Calculated properties

Ru₂Co₃Cu₅ [P6̄m2]
functional: HSE06
electronic density of states near the Fermi level (within about 0.4 eV): 0.447 states/eV per atom
spin polarization near the Fermi level: -24.95 %
largest atomic spin magnetic moment: 2.135 μ_B

TiMo6Co [C2/m]
functional: r2SCAN
electronic density of states near the Fermi level (within about 0.4 eV): 0.732 states/eV per atom
spin polarization near the Fermi level: 8.91 %
largest atomic spin magnetic moment: 1.892 μ_B

Sc₂Pt₅Ge [Pbam], substitutional Hf on the Sc site, 1 in 8
functional: MS-B86bl
electronic density of states near the Fermi level (within about 0.4 eV): 0.548 states/eV per atom

Ta₂Se [P4/nmm], substitutional W on the Ta site (14-fold site), 1 in 16
functional: rev-vdW-DF2
electronic density of states near the Fermi level (within about 0.4 eV): 0.612 states/eV per atom

HfMnIr2Co2Al2 [P-4m2], neutral Co-on-Hf antisite, 32-atom cell
functional: AM05
electronic density of states near the Fermi level (within about 0.4 eV): 0.486 states/eV per atom
spin polarization near the Fermi level: 14.90 %
cell spin magnetic moment: 22.74 μ_B
largest atomic spin magnetic moment: 3.189 μ_B

Sr₄SiGe₃ [Pmm2], substitutional Pb on the Ge site (site 3 of 3), 1 in 12
functional: r2SCAN
electronic density of states near the Fermi level (within about 0.4 eV): 0.356 states/eV per atom

PbOsO₃ [I4₁/amd], neutral Os interstitial, 40-atom cell
functional: HSE06
electronic density of states near the Fermi level (within about 0.4 eV): 0.399 states/eV per atom

TiTaC₂ [P4mm], substitutional Hf on the Ta site (site 3 of 3), 1 in 12
functional: optB88-vdW
electronic density of states near the Fermi level (within about 0.4 eV): 0.292 states/eV per atom

Ti4Al3 [Cmmm], Zn substituting for Al, 1 in 12
functional: HSE12s
electronic density of states near the Fermi level (within about 0.4 eV): 0.495 states/eV per atom

Zr₂PbC [P6₃/mmc]
functional: HISS
electronic density of states near the Fermi level (within about 0.4 eV): 0.350 states/eV per atom

RuB2 [Pmmn], Si substituting for Ru, 12.5% Si
functional: EV93
electronic density of states near the Fermi level (within about 0.4 eV): 0.261 states/eV per atom

BaMg2Ge2 [I4/mmm]
functional: r2SCAN
electronic density of states near the Fermi level (within about 0.4 eV): 0.262 states/eV per atom

Hf₂NbTi₂C₅ [R3̄m], substitutional Ag on the Ti site, 1 in 8
functional: HSEsol
electronic density of states near the Fermi level (within about 0.4 eV): 0.234 states/eV per atom

Ti₂Ni [Fd3̄m]
functional: optB88-vdW
electronic density of states near the Fermi level (within about 0.4 eV): 1.500 states/eV per atom

ZrTaIr₆ [P4/mmm], neutral Zr on the Ir site (site 1 of 2), 32-atom cell
functional: r2SCAN+SOC
electronic density of states near the Fermi level (within about 0.4 eV): 0.522 states/eV per atom

ZrCuAl [P6̄m2], neutral Cu on the Al site, 36-atom cell
functional: HSE06
electronic density of states near the Fermi level (within about 0.4 eV): 0.500 states/eV per atom

TiPt3Te8 [P-3m1], Rh substituting for Pt (site 1 of 2), 1 in 12
functional: r2SCAN
electronic density of states near the Fermi level (within about 0.4 eV): 0.464 states/eV per atom

FePtCu2 [I-4m2], Zn substituting for Pt, 1 in 8
functional: PBEsol
electronic density of states near the Fermi level (within about 0.4 eV): 0.728 states/eV per atom
spin polarization near the Fermi level: -56.95 %
cell spin magnetic moment: 25.81 μ_B
largest atomic spin magnetic moment: 2.928 μ_B

Zr2GaSb3 [P-4m2], Nb substituting for Zr, 1 in 8
functional: r2SCAN
electronic density of states near the Fermi level (within about 0.4 eV): 0.337 states/eV per atom

Ni₅Sb₂ [P1̄], substitutional Sn on the Sb site (10-fold site), 1 in 8
functional: rev-vdW-DF2
electronic density of states near the Fermi level (within about 0.4 eV): 0.759 states/eV per atom

UGeTe [I4/mmm]
functional: LDA
electronic density of states near the Fermi level (within about 0.4 eV): 2.160 states/eV per atom
spin polarization near the Fermi level: 69.85 %
largest atomic spin magnetic moment: 1.576 μ_B
expt.: ordered moment 1.5 μB (for U, 4 K, neutron powder diffraction)

Ta₄GaTe₃SeS₄ [R3m]
functional: r2SCAN+SOC
electronic density of states near the Fermi level (within about 0.4 eV): 0.427 states/eV per atom

HfTiSe₃Te [P2₁/m], substitutional Sb on the Ti site, 1 in 4
functional: r2SCAN
remark: doubtful: the average over energy may be far from the value at the Fermi level itself, and can even change the other way
electronic density of states near the Fermi level (within about 0.4 eV): 0.201 states/eV per atom

Co₇Cu [Fm3̄m], neutral Cu vacancy, 32-atom cell
functional: PBEsol
electronic density of states near the Fermi level (within about 0.4 eV): 1.210 states/eV per atom
spin polarization near the Fermi level: -66.70 %
largest atomic spin magnetic moment: 1.724 μ_B